Simulation summary

[LDA] breithauptite (NiSb), uniaxially strained by -2% along [0001]: cell volume per atom = 16 Å³/atom; vs experiment: unstrained NiSb (P63/mmc): volume = 17.22 Å³/atom (diffraction)